HSE06 hybrid DFT predicts that C8H8BrNO2 in P21 has a calculated electronic band gap of 3.35 eV.
Measurements on Ba2YNbO6 (Fm-3m) find a band gap of 3.8 eV (powder, diffuse reflectance). GW (G₀W₀@r²SCAN) gives Ba2YNbO6 in Fm-3m a calculated electronic band gap of 4.95 eV.